Calculated properties

With PET-MAD-S 1.6 (machine-learned potential), we obtain for CuNaSe (space group No. 129) (-1.2% uniaxial strain parallel to [110]) (remark: without LO-TO splitting) a top zone-centre optical mode of 195 1/cm. With SevenNet-l3i5+D3(BJ) (machine-learned potential), we obtain for Al2O3 (space group R3m) a min. optical phonon freq. at Γ (imag. as negative) of 220.4 1/cm. With PET-MAD-S 1.6 (machine-learned potential), we obtain for GaInS3 (space group No. 194) an average volume per atom of 21 Å^3/atom. Calculations on ordered W0.75Mo0.25O3 (space group No. 38) (-2% uniaxial strain parallel to [100]) with HSE06@PBE yield a calculated band gap Eg of 2.0 eV. Calculations on ordered Ge0.5Si0.5O2 (space group No. 65) (constrained to the SnSiO4 lattice) with MACE-MPA-0 (machine-learned potential) (remark: without LO-TO splitting) yield a top zone-centre optical mode of 721 1/cm. As measured, Ge (Fd-3m) has a volume of 22.64 Å³/atom (298 K, diffraction). With Tersoff (force field), we obtain for R8 Ge (remark: doubtful: it relaxed to a cell whose proportions differ from the given one's by over 8%) an average volume per atom of 21 Å^3/atom. With EAM (force field), we obtain for Al5Cu6 (space group No. 15) an average volume per atom of 14 Å^3/atom. With revPBE, we obtain for CoFe3B4 (space group No. 44) a magnetic moment of 0.6 μ_B/atom. In the lab, Bi2O3 (β, tetragonal, P-421c) at ambient pressure shows a band gap of 2.58 eV. With PBEsol, we obtain for Bi2O3 (space group No. 164) (at 4.5 GPa) a calculated minimum direct band gap of 1.470 eV. Calculations on Zr3Si3N8 (space group No. 146) with SevenNet-l3i5 (machine-learned potential) yield an arithmetic mean of the Voigt and Reuss shear moduli of 71.69 GPa, a Hill-averaged Young's modulus of 186.2 GPa, a C11 of 248.4 GPa, a C12 of 103.2 GPa, a C13 of 87.79 GPa and a C33 of 339.4 GPa. With rev-vdW-DF2, we obtain for h-BN (space group P63/mmc) (-1.6% uniaxial strain along [11-20]) (remark: doubtful: the cell may not be fully relaxed) a min. optical phonon freq. at Γ (imag. as negative) of 31.40 1/cm. With rev-vdW-DF2, we obtain for HfSSe (space group No. 164) (remark: without LO-TO splitting) a top zone-centre optical mode of 313 1/cm. With MACE-MPA-0 (machine-learned potential), we obtain for Ni2PCl (space group No. 115) (biaxial ε∥ = +1%, (001) plane) an average volume per atom of 17 Å^3/atom. Calculations on PtRb2Ge2 (space group No. 164) with LAK yield an average volume per atom of 44 Å^3/atom. With PET-MAD-S 1.6 (machine-learned potential), we obtain for Ga4P2AsSb (space group Cm) (+0.75% shear strain between [100] and [010]) an energy relative to the unstrained structure of 0.152 meV atom⁻¹ and a stress in shear of 0.265 GPa. With LDA, we obtain for TiSi3C4 (space group No. 156) a Debye temperature from elastic constants of 813.0 K. Calculations on Ga2Ca (space group No. 194) (biaxial ε∥ = +1%, (0001) plane) with PET-OMat-S (machine-learned potential) yield an average volume per atom of 22 Å^3/atom. Calculations on Fe2K2Ge2O7 (space group No. 8) with r2SCAN yield a magnetic moment of 0.6 μ_B/atom. With PBEsol, we obtain for V2O2Te (space group No. 109) a calculated band gap Eg of 0.0 eV. Experimentally, PtS2 (P-3m1) has a highest zone-centre phonon of 343 cm⁻¹ (film, Raman). With PET-MAD-S 1.6+D3(BJ) (machine-learned potential), we obtain for PtS2 (space group No. 164) (remark: doubtful: it relaxed to a cell whose proportions differ from the given one's by over 8%; without LO-TO splitting) a top zone-centre optical mode of 352 1/cm. With PBE, we obtain for GeSiN2O (space group No. 8) (biaxial ε∥ = +3%, (001) plane) a calculated minimum direct band gap of 3.473 eV. Calculations on Al5NiCo4 (space group No. 83) with SevenNet-0 (machine-learned potential) yield a C44 of 99.41 GPa. Calculations on DyFe6Al6 (space group Immm) with PBE yield a cell length a of 4.986 Å, a b lattice parameter of 8.502 Å and a c-axis lattice parameter of 8.629 Å. With SevenNet-0+D3(BJ) (machine-learned potential), we obtain for TaAlLa2O7 (space group No. 65) a min. optical phonon freq. at Γ (imag. as negative) of -306.3 1/cm. With PBE, we obtain for zinc-blende Sn0.5Ge0.5 (remark: doubtful) a DOS within ~0.2 eV of EF of 0.046 states/eV per atom. With r2SCAN, we obtain for Cs4MnSn2O7 (space group P-1) a magnetic moment of 0.4 μ_B/atom. With PBEsol, we obtain for CuSbS2O8 (space group No. 6) a mass density of 4.034 g cm⁻³, a nearest-neighbor distance averaged over all atoms of 1.582 Å, a cell length a of 4.763 Å, a b lattice parameter of 6.646 Å, a c-axis lattice parameter of 4.962 Å and a β angle of the conventional unit cell of 98.50 °. With HSE06@PBE, we obtain for PbAg2GeTe4 (space group No. 40) (biaxial ε∥ = -1.6%, (001) plane) a calculated minimum direct band gap of 0.970 eV. Calculations on HfGaN2F (space group No. 187) with HSE06 yield a calculated minimum direct band gap of 2.851 eV. With r2SCAN, we obtain for InAuO2 (space group No. 166) (remark: without LO-TO splitting) a top zone-centre optical mode of 644 1/cm. With PBEsol, we obtain for ordered In0.5Ga0.5N (space group No. 156) a cell length a of 3.351 Å, a c-axis lattice parameter of 5.493 Å, a mass density of 6.608 g cm⁻³ and a nearest-neighbor distance averaged over all atoms of 1.993 Å. Calculations on Ga2Ag2TeSe3 (space group No. 42) with PBEsol yield a min. optical phonon freq. at Γ (imag. as negative) of 32.82 1/cm.